1. Mo3WSe4Te4 [Pm], +2.25% biaxial strain parallel to (001): rev-vdW-DF2 (remark: doubtful) elastic strain energy 12.03 meV/atom
2. MoSSe [P-6m2]: B3LYP computed Eg^dir 1.736 eV
3. intermetallic Ni2CuSn [P-6m2]: PBE ΔEf 0.24 eV per atom
4. lead bismuth tantalum oxide Pb2BiTaO6 [Amm2]: r2SCAN+rVV10 directionally averaged hole effective mass (harmonic mean) 0.619 m0
5. Ga2B2N3As [Pmm2]: vdW-DF-C09 electronic DOS in a window of about ±0.2 eV centered on the Fermi energy 0.172 states/eV per atom
6. bismuth gallium telluride BiGaTe3, freestanding sheet, at the lattice parameters of BiSbTe3: rSCAN (remark: doubtful) EA 4.36 eV
7. cobalt silicide Co2Si [P63/mmc]: PBEsol volume per atom 10.3 A^3/atom [expt.: Co2Si (Pnma): volume 10.89 Å³/atom (diffraction)]
8. barium nitride Ba2N [R-3m], external pressure of 1 GPa: revPBE computed energy gap 0.00 eV [expt.: Ba2N (R-3m) at ambient pressure: band gap 0 eV (metallic, no gap)]